compound	symmetry	case	theory	remark	result	observed
LaZn2Si2	Imm2	with the lattice vectors of SrZn2Si2	PBEsol	-	density of states within about 0.2 eV of the Fermi level 0.373 states/eV per atom	-
MoSiC2	P3m1	under 16 GPa	PBEsol	-	density of states within about 0.2 eV of the Fermi level 0.389 states/eV per atom	-
In2SbBr	P-6m2	under 3 GPa	PBE+D4	-	density of states within about 0.2 eV of the Fermi level 0.384 states/eV per atom	-
ZrMoTe4	P-6m2	biaxially strained by +3% in the (0001) plane	LDA	doubtful	density of states within about 0.2 eV of the Fermi level 0.303 states/eV per atom	-
YVO3	P6_3/mmc	-	PBEsol	-	density of states within about 0.2 eV of the Fermi level 0.342 states/eV per atom; spin polarisation near the Fermi level 54.51 %; largest spin moment on one atom 1.570 μB; energy relative to the Pnma structure 105.9 meV/atom	YVO3 (Pnma): ordered moment 1.72 μB (for V, at 10 K, by neutron diffraction, on a single crystal)
NiFe	P4/nmm	-	PBE	-	density of states within about 0.2 eV of the Fermi level 0.891 states/eV per atom; mean Fermi velocity 3.074 10⁵ m/s; spin polarisation near the Fermi level -54.43 %; largest spin moment on one atom 2.631 μB	Fe0.5Ni0.5 (alloy, Fm-3m): ordered moment 2.54 μB (single crystal, for Fe, 300 K, disordered, neutron scattering)
half-Heusler DyPtBi	-	-	PBE	not the ground state	density of states within about 0.2 eV of the Fermi level 2.684 states/eV per atom; mean Fermi velocity 0.582 10⁵ m/s; spin polarisation near the Fermi level -91.46 %; largest spin moment on one atom 4.662 μB	-
Ru2CuNi	Pmmm	biaxially strained by +3% in the (001) plane, cell otherwise fixed	PBEsol	-	density of states within about 0.2 eV of the Fermi level 1.254 states/eV per atom; mean Fermi velocity 3.150 10⁵ m/s; energy relative to the unstrained cell 33.08 meV/atom; mean in-plane stress, positive in tension 13.73 GPa	-
CaCu5-type lanthanum pentanickel	-	biaxially strained by +0.8% in the (0001) plane	PBE	-	density of states within about 0.2 eV of the Fermi level 0.988 states/eV per atom; spin polarisation near the Fermi level -28.00 %; largest spin moment on one atom 0.321 μB	-
NiCu	Cmmm	under 6 GPa	PBE	doubtful	density of states within about 0.2 eV of the Fermi level 0.874 states/eV per atom	-
SrZn2Si2	P-3m1	-	PBE	-	density of states within about 0.2 eV of the Fermi level 0.591 states/eV per atom	-
WSi	P-6m2	-	PBEsol	-	density of states within about 0.2 eV of the Fermi level 0.323 states/eV per atom; mean Fermi velocity 4.904 10⁵ m/s; Drude plasma energy (mean over directions) 3.829 eV; Drude plasma energy (in the basal plane) 3.502 eV; Drude plasma energy (along c) 4.411 eV; resistivity times mean free path, ρλ (mean over directions) 17.90 10⁻¹⁶ Ω m²	-
Al2V3Mo3	Pmm2	-	PBE	-	density of states within about 0.2 eV of the Fermi level 1.012 states/eV per atom	-
gold	-	under 2.5 GPa	LDA	-	density of states within about 0.2 eV of the Fermi level 0.278 states/eV per atom; mean Fermi velocity 13.52 10⁵ m/s	-
VPt2Se4Te2	P-3m1	under 6 GPa	MS2	-	density of states within about 0.2 eV of the Fermi level 0.308 states/eV per atom; spin polarisation near the Fermi level 44.74 %; largest spin moment on one atom 1.748 μB	-
WHfCN	P4/mmm	-	MS2	-	density of states within about 0.2 eV of the Fermi level 0.499 states/eV per atom; mean Fermi velocity 6.392 10⁵ m/s	-
Sr2TiMnO6	P4/mmm	under uniaxial strain of +2% in the [100] direction	LDA	not the ground state; doubtful	density of states within about 0.2 eV of the Fermi level 0.127 states/eV per atom; spin polarisation near the Fermi level 90.53 %	-
MnFeTe2	P-3m1	+1% biaxial strain in the (0001) plane, other dimensions held	PBE	-	density of states within about 0.2 eV of the Fermi level 0.534 states/eV per atom; spin polarisation near the Fermi level 21.43 %; largest spin moment on one atom 3.381 μB	-
ZrTiN2	P-6m2	-	r²SCAN+rVV10	-	density of states within about 0.2 eV of the Fermi level 0.279 states/eV per atom	-
YAuAs2	P4/nmm	with the lattice vectors of YCuAs2	PBE	-	density of states within about 0.2 eV of the Fermi level 0.285 states/eV per atom	-
Zr2NbO6	P-3m1	biaxially strained by +3% in the (0001) plane	LDA	-	density of states within about 0.2 eV of the Fermi level 0.651 states/eV per atom	-
Ru4Ir	Cm	-	RPBE	-	density of states within about 0.2 eV of the Fermi level 0.783 states/eV per atom	-
Ta4MoS10	-	sheet, +3.2% biaxial strain in its plane	r2SCAN	-	density of states within about 0.2 eV of the Fermi level 0.464 states/eV per atom; energy relative to the unstrained cell 32.11 meV/atom; mean in-plane stress, positive in tension 4.773 N/m	-
TiTaSi2	Immm	biaxially strained by +2% in the (010) plane	PBE	-	density of states within about 0.2 eV of the Fermi level 0.540 states/eV per atom; mean Fermi velocity 5.265 10⁵ m/s; energy relative to the unstrained cell 12.67 meV/atom; mean in-plane stress, positive in tension 6.247 GPa	-